DFT results

With r2SCAN+rVV10, we obtain for rhombohedral MgNaCl3 (10-17) (R-3, #148) a γ_surf of 0.3 J m-2.
With GGA-PBE, we obtain for tetragonal Ni2LiP2 (I4/mmm, #139) a heat of formation of -0.6 eV per atom.
Calculations on 3-fold coordinated VO in HfO2 for Δμ(O) = −3 eV with VASP (PBEsol, Makov-Payne) yield a thermal ionization energy of the first trapped electron of 1.47 eV, an ionic relaxation energy for the first excess electron of 1.08 eV, a correlation energy (U) of 0.479 eV and a binding energy of 0.000 eV.
With our DFT code (r2SCAN), we obtain for ZnTe doped to 10^18.3 cm⁻³ with phosphorus and grown at 1000 °C with the anion chemical potential a fraction 0.4 of the way from the anion-poor to the anion-rich limit a log10 of the p-type carrier density in 1/cm³ of 18.53, an acceptor binding energy of 0.0447 eV and a supersaturation in energy terms of -0.932 eV.
Calculations on monoclinic La3AgO5 (Pm, #6) with r²SCAN yield a theoretical density of 6.16 g cm⁻³, an energy above the convex hull of competing phases of 41 meV/atom and a cohesion energy of 6.28 eV per atom.
Calculations on hexagonal Sn3Ti2Hf3 (0001) (P63/mcm, #193) with RPBE yield a DFT (RPBE) adsorption energy for Cl* of -2.23 eV, a *OH adsorption energy ΔE from RPBE of -2.01 eV and a relative adsorption energy Ead(Cl) − Ead(OH) at the RPBE level of -0.22 eV.
Calculations on tetragonal IrMnBa2Si2 (P-4m2, #115) with r²SCAN (remark: the magnetic order is undecided) yield a net magnetic moment μ of 0.5 μB per atom.
With r²SCAN, we obtain for tetragonal Mn2GdGe2 (I4/mmm, #139) (remark: the magnetic order is undecided) a site magnetic moment (max.) of 7.16 μB, a magnetisation μ0M of 0.00 T, an absolute value of the spin polarization at EF of 0.0 % and a FM stabilisation energy against the most favourable competing order of -51 meV per magnetic atom. Experiment gives Mn2GdGe2 (I4/mmm) an ordered moment of 7 μB (polycrystal, for Gd, 5 K, hot-neutron powder diffraction) and a saturation moment per atom of 0.62 μB (tetragonal ThCr2Si2-type, 5 K, vibrating sample magnetometry).
With the Wannier-Mott model (on r2SCAN's masses and permittivity), we obtain for tetragonal BeSr2Ge2O7 (P-421m, #113) a Wannier–Mott exciton Rydberg energy Ry* of 0.606 eV and a Wannier exciton Bohr radius aX of 3.9 angstrom.
Calculations on KYb3Si5 (Cmcm) with r2SCAN+rVV10 yield a heat of formation of -0.5 eV per atom.
Calculations on cubic Ir3W (Pm-3m, #221) with GGA-PBE yield a heat of formation of -0.3 eV per atom.
With r²SCAN, we obtain for orthorhombic BiPd (Cmcm, #63) a volume per atom of 21 A^3/atom. In experiments on BiPd (P63/mmc), the volume is 22.04 Å³/atom (diffraction).
With r2SCAN+rVV10, we obtain for monoclinic InTe2 (C2/m, #12) a volume per atom of 35 A^3/atom.
Calculations on GaN: GaN with 2 Ga and 1 Mg added, in charge state +2, structure b66c9e with r²SCAN yield a total energy change from the initial state of 1.06 eV.
With RPBE, we obtain for C11b CuZr2 (110) a DFT (RPBE) adsorption energy for N* of -2.79 eV.
With our DFT code (r2SCAN), we obtain for GaAs, doped with 10^18.6 cm⁻³ Be, grown at 900 °C with anion share 0.5 a log10 of the p-type carrier density in 1/cm³ of 18.60, a log10 of the compensating charge concentration in cm⁻³ of 12.83, a log10 of the solubility limit in cm⁻³ of 20.69 and a supersaturation in energy terms of -1.07 eV.
With r²SCAN, we obtain for cubic Rh2ZnSe4 (Fd-3m, #227) a theoretical density of 6.83 g cm⁻³, an energy above the convex hull of competing phases of 5 meV/atom and a cohesion energy of 3.81 eV per atom.
With r²SCAN, we obtain for trigonal NiSi3As (P3m1, #156) a heat of formation of -0.2 eV per atom.
With GGA-PBEsol, we obtain for GaIn3Sb4 (strain: −1%) an energy above the parent binary compounds of 10.3 meV/atom.
Calculations on CuBr with 50% CuI, doped with 10^16.35 cm⁻³ Li, grown at 225 °C with anion share 0.95 with HSE (33% exact exchange) defect energies in mass action yield a log10 of the p-type carrier density in 1/cm³ of 19.94.
With r²SCAN, we obtain for triclinic MgCa2TeO6 (P-1, #2) a volume per atom of 13 A^3/atom.
Calculations on orthorhombic RbHS (Pnma, #62) with r²SCAN yield a theoretical band-gap energy of 3.7 eV.
Calculations on orthorhombic AlMoGe (Fdd2, #43) with r²SCAN yield a heat of formation of -0.3 eV per atom.
With HSE, we obtain for monoclinic TlSeO2F (P21/m, #11) a theoretical band-gap energy of 3.7 eV.
Calculations on cubic BaP (Fm-3m, #225) with r2SCAN+rVV10 yield a theoretical density of 3.96 g cm⁻³, an energy above the convex hull of competing phases of 450 meV/atom, a cohesion energy of 3.68 eV per atom and a Fermi-level density of states of 1.45 per eV per atom.
Calculations on anti-ThCr2Si2-type BiLa2O2 with r²SCAN yield a theoretical band-gap energy of 0.0 eV.
Calculations on tetragonal Bi2TlPd (P4/nmm, #129) with r²SCAN yield a net magnetic moment μ of 0.0 μB per atom.
With NEVPT2, we obtain for ScGeAsO6 (P312) a ⁴A2→⁴T2 transition energy of Cr³⁺ of 1.48 eV and a ⁴A2→⁴T1(F) transition energy of Cr³⁺ of 2.37 eV.
With r2SCAN+rVV10, we obtain for tetragonal ZrNiTe (I4/mmm, #139) a theoretical density of 7.11 g cm⁻³, an energy above the convex hull of competing phases of 351 meV/atom, a cohesion energy of 4.91 eV per atom and a Fermi-level density of states of 0.65 per eV per atom.
With DD-RSH-CAM with spin-orbit coupling, we obtain for cubic BiNaCs2Cl6 (Fm-3m, #225) a theoretical DD-RSH-CAM minimum direct gap minus fundamental gap of 0.34 eV.
With r²SCAN, we obtain for trigonal GaEuGeH (P3m1, #156) an elongation of the Wulff shape of 1, an ECS flatness of 1.2, a largest {hkl} Wulff area fraction of 37 %, an average surface energy γ_avg of the Wulff particle of 0.88 J m-2, a nanoparticle formation energy (size 5 nm) of -0.482 eV per atom and a Wadell sphericity of the Wulff polyhedron of 0.94.
Calculations on tetragonal La2Sb (I4/mmm, #139) with r²SCAN yield a net magnetic moment μ of 0.2 μB per atom.